Calculated properties

- CaGe (Cmcm), -3% (001) biaxial strain: DFT-HSE06 (remark: without LO-TO splitting) highest optical phonon frequency at Γ 245 cm-1
- AcZn₂PN₄ (I4̄2m), +2.25% (100) biaxial strain: DFT-PBEsol (remark: without LO-TO splitting) highest optical phonon frequency at Γ 827 cm-1
- BaMgC₄ (Cmmm): PET-MAD-S 1.6 (machine-learned potential) (remark: without LO-TO splitting) highest optical phonon frequency at Γ 1925 cm-1
- Ba₂PI (P3̄m1): DFT-r2SCAN (remark: without LO-TO splitting) highest optical phonon frequency at Γ 225 cm-1
- CrB-type NbB (Cmcm), -1.6% (001) biaxial strain: DFT-PBEsol (remark: without LO-TO splitting) highest optical phonon frequency at Γ 595 cm-1
- TiCoSi (P-62m), -1.2% uniaxial strain along [11-20]: DFT-PBEsol (remark: without LO-TO splitting) highest optical phonon frequency at Γ 453 cm-1
- zinc-blende GaN: DFT-PBEsol (remark: without LO-TO splitting) highest optical phonon frequency at Γ 537 cm-1 [experiment: highest zone-centre phonon = 552 cm⁻¹]
- GeInSbSe (P3m1), on the lattice of GeGaSbSe: SevenNet-l3i5+D3(BJ) (machine-learned potential) (remark: without LO-TO splitting) highest optical phonon frequency at Γ 258 cm-1